Calculated properties

NbPdYZn in #6 / PBE / volume: 19.1 Å³ per atom
InAlSe3 in Cm / r2SCAN / volume: 24.6 Å³ per atom
GaInPSb in #156, +1% biaxial strain in the (0001) plane / PBEsol / volume: 27.4 Å³ per atom
CoLi<sub>2</sub>Se<sub>2</sub> in #115 / MACE-MPA-0 (machine-learned potential) (remark: not the ground state) / volume: 20.2 Å³ per atom
Bi<sub>6</sub>PbTe<sub>10</sub> in #166, -1.5% biaxial strain in the (0001) plane / PBE+D3(BJ) / volume: 33.0 Å³ per atom [measured: unstrained Bi6PbTe10 (R-3m): volume 33.75 Å³/atom (diffraction)]
CaHg2Sb2 in I4/mmm, at 8 GPa / PET-MAD-S 1.6 (machine-learned potential) (remark: doubtful: it relaxed to a cell whose proportions differ from the given one's by over 8%) / volume: 25.3 Å³ per atom
NiPt in P-6m2 / PBE / volume: 13.6 Å³ per atom
Hg<sub>4</sub>SSe<sub>3</sub> in #156 / r2SCAN / volume: 28.7 Å³ per atom
AsInN<sub>2</sub> in #115 / PBE / volume: 15.1 Å³ per atom
2H-gallium arsenide / r2SCAN / volume: 22.8 Å³ per atom [measured: GaAs (F-43m): volume 22.59 Å³/atom (diffraction)]
GeO<sub>8</sub>Sn<sub>3</sub> in #47, -1.5% biaxial strain in the (001) plane / PBEsol / volume: 11.3 Å³ per atom
Y2InGaO6 in P-6m2, -1% uniaxial strain along [1-100] / PET-OMat-S+D3(BJ) (machine-learned potential) / volume: 13.4 Å³ per atom
Cd4MnSe5 in R3m, at 2 GPa / revPBE / volume: 28.8 Å³ per atom
CrF<sub>12</sub>Sb<sub>2</sub> in #2 / r2SCAN+rVV10 / volume: 13.0 Å³ per atom
In6PAs4Sb in Pm, -1% biaxial strain in the (001) plane / r2SCAN / volume: 28.7 Å³ per atom
MgO<sub>3</sub>Zn<sub>2</sub> in #8, Cm order with 44% unlike pairs / MACE-MPA-0 (machine-learned potential) / volume: 12.3 Å³ per atom
β-BaCu<sub>2</sub>S<sub>2</sub> / PBEsol / volume: 18.3 Å³ per atom [measured: BaCu2S2 (Pnma): volume 19.51 Å³/atom (diffraction)]
NbO<sub>8</sub>TiV<sub>2</sub> in #65 / PBEsol / volume: 10.4 Å³ per atom
Hg2SSe in P-4m2 / PET-MAD-S 1.6 (machine-learned potential) / volume: 27.9 Å³ per atom
SiGe3 in P63mc / GFN1-xTB (tight binding) / volume: 23.7 Å³ per atom
MoNbS<sub>2</sub>Se<sub>2</sub> in #187 / PBE+D3(BJ) / volume: 19.1 Å³ per atom
sodium hexafluoroarsenate in #148 / PBEsol / volume: 12.7 Å³ per atom
Cl<sub>3</sub>Mn<sub>2</sub>N<sub>3</sub>Sc<sub>2</sub> in #187 / PBE / volume: 16.3 Å³ per atom
Ag<sub>2</sub>GaSr in #166 / PBE+D3(BJ) / volume: 23.6 Å³ per atom
AlGa<sub>2</sub>InO<sub>6</sub> in #146 / MACE-MPA-0 (machine-learned potential) / volume: 10.3 Å³ per atom
Mg2AsI in R3m, +1.5% uniaxial strain along [11-20] / SCAN / volume: 31.9 Å³ per atom
AuMn<sub>2</sub>NiSb<sub>2</sub> in #160, at 4 GPa / PBEsol / volume: 18.2 Å³ per atom
CoGa<sub>3</sub>Lu<sub>8</sub> in #186 / PBE / volume: 23.4 Å³ per atom
PbSiC2 in P3m1, -1.5% biaxial strain in the (10-10) plane / r2SCAN+rVV10 / volume: 13.7 Å³ per atom
InPS<sub>4</sub> in #82 / PBE / volume: 26.1 Å³ per atom [measured: volume 23.87 Å³/atom (diffraction)]
LaRu<sub>6</sub>Sn<sub>4</sub>Y in #191 / PET-OMat-S (machine-learned potential) / volume: 20.0 Å³ per atom
ScBi2FeO6 in R3 / PBE / volume: 13.7 Å³ per atom